Computed values

Within HSE06+D3(BJ), a freestanding sheet of indium sesquitelluride (on the lattice of Sb2Te3) is found to have a calculated band gap of 1.42 eV.
CdCl2-type nickelous chloride (-1% biaxial strain in the (0001) plane) was studied in DFT-LDA, where its calculated band gap equals 0.59 eV. When unstrained NiCl2 (R-3m) is measured, the band gap is 4.7 eV (single crystal, 100 K, photoconductivity).